| formula | symmetry | case | functional | remark | result | observed |
|---|---|---|---|---|---|---|
| KSrZrNbO6 | P4/nmm | - | r²SCAN | - | volume 13.6 Å³/atom | - |
| B3 aluminium phosphide | - | +1.6% isotropic strain within the (001) plane | PBE | - | hole mass (harmonic mean over directions) 0.366 m_e; energy relative to the unstrained cell 4.050 meV/atom; mean in-plane stress, positive in tension 1.936 GPa | - |
| B2 PtMn | Pm-3m | - | r²SCAN | not the ground state | magnetic moment 2.28 μB/atom | - |
| SbVSe4 | P-6m2 | - | LDA | - | spin polarisation near the Fermi level -33.95 %; largest spin moment on one atom 0.783 μB | - |
| Cs2AuO4 | I4/mmm | - | PBE | - | formation energy -0.47 eV/atom | - |
| Al4HfC4 | P-3m1 | cell parameters taken from Al4TiC4 | RPBE | - | density of states within about 0.4 eV of the Fermi level 0.112 states/eV per atom | - |
| In4TeSeS2 | P3m1 | - | PBE+D3(BJ) | - | elastic constant C33 34.56 GPa; elastic constant C44 11.00 GPa | - |
| Pd3CuSn4 | P-3m1 | cell parameters taken from Au3CuSn4 | r²SCAN | - | density of states within about 0.2 eV of the Fermi level 0.505 states/eV per atom | - |
| HgZnSeTe | R3m | - | PBE | - | volume 30.0 Å³/atom | - |
| TiYSc2O6 | R32 | at 5 GPa | mBJ | - | magnetic moment 0.10 μB/atom | - |
| Sn3GeSi2N8 | Pm | +0.5% biaxial strain in the (100) plane | SevenNet-l3i5+D3(BJ) (machine-learned potential) | - | volume 13.8 Å³/atom | - |
| Co5Cu | P-6m2 | +3% isotropic strain within the (0001) plane | PBE | - | magnetic moment 1.34 μB/atom | - |
| Co6PtNi | P-6m2 | - | BLYP | doubtful: it includes the strain energy of another functional's geometry | formation energy 0.03 eV/atom | - |
| ordered SnSe0.5Te0.5 | R-3m | - | PBEsol | - | density 6.478 g/cm³; mean distance to the nearest neighbour 3.020 Å; lattice constant a 4.324 Å; lattice constant c 21.09 Å; mean distance from the Sn site to its 6 nearest neighbours 3.055 Å | - |
| Sr2RuNbO6 | P4/mmm | +2% uniaxial strain along [001], other dimensions held | SevenNet-0 (machine-learned potential) | - | energy relative to the unstrained cell 3.841 meV/atom; uniaxial stress, positive in tension 4.537 GPa | - |
| MgLa2O4 | I4/mmm | - | PBEsol | - | calculated smallest direct gap 2.510 eV | - |
| W2CoPtP2 | Pmn21 | - | revPBE | - | density of states within about 0.4 eV of the Fermi level 0.606 states/eV per atom | - |
| MgCdZnO3 | Cm | - | MACE-MPA-0+D3(BJ) (machine-learned potential) | - | shear modulus (Hill average) 30.88 GPa; Young's modulus (Hill average) 84.75 GPa | - |
| CaSeO4 | F-43m | - | revPBE+D3(BJ) | doubtful | hole mass (harmonic mean over directions) 1.899 m_e | - |
| YScSi2O7 | C2/m | C2-type order, 67% pairs of dissimilar atoms | r²SCAN | - | density 3.746 g/cm³; mean distance to the nearest neighbour 1.724 Å; lattice constant a 10.37 Å; lattice constant b 8.662 Å; lattice constant c 6.724 Å; β of the conventional cell 117.6 ° | - |
| NbTaV2O8 | Pm | - | MACE-MPA-0 (machine-learned potential) | - | volume 11.7 Å³/atom | - |
| In3NPAs | P3m1 | - | PBE | - | calculated band gap 0.00 eV | - |
| MoNiSi | F-43m | cell parameters taken from MoIrSi | PBEsol | without LO-TO splitting | highest zone-center phonon 224 cm-1 | - |
| Ba2HfO4 | I4/mmm | at 4 GPa | PET-OMAD-S (machine-learned potential) | - | shear modulus (Hill average) 63.20 GPa; Young's modulus (Hill average) 164.0 GPa; elastic constant C11 265.8 GPa; elastic constant C12 66.73 GPa; elastic constant C13 79.60 GPa; elastic constant C33 232.1 GPa | - |
| ZrTaCSi | R3m | at 6 GPa | PBEsol | - | volume 14.3 Å³/atom | - |
| α-LiFeO2-type lithium indium oxide | - | at 10 GPa | PET-MAD-S 1.6 (machine-learned potential) | - | volume 10.0 Å³/atom | - |
| Sc2InAlO6 | R3 | +2% biaxial strain in the (0001) plane | LDA | - | electron effective mass 0.44 m_e | - |
| ordered Cd0.5Hg0.5S | P3m1 | +0.75% isotropic strain within the (0001) plane | PBEsol | - | energy relative to the unstrained cell 0.721 meV/atom; mean in-plane stress, positive in tension 0.717 GPa | - |
| Mo6SnS8 | R-3 | - | revTPSS | doubtful | density of states within about 0.4 eV of the Fermi level 0.465 states/eV per atom | - |
| PdCuNiSn | Pmn21 | - | MACE-MPA-0 (machine-learned potential) | - | lowest optical phonon at the zone centre (negative if imaginary) 80.33 cm⁻¹ | - |
| K2Ge2Se5 | P21/m | applied [001]–[010] shear of +6.75% | PBE | doubtful: the cell may not be fully relaxed | hole mass (harmonic mean over directions) 2.792 m_e; energy relative to the unstrained cell 1.054 meV/atom | - |
| WZ gallium(III) arsenide | - | - | revTPSS | - | volume 22.8 Å³/atom | GaAs (F-43m): volume 22.59 Å³/atom (diffraction) |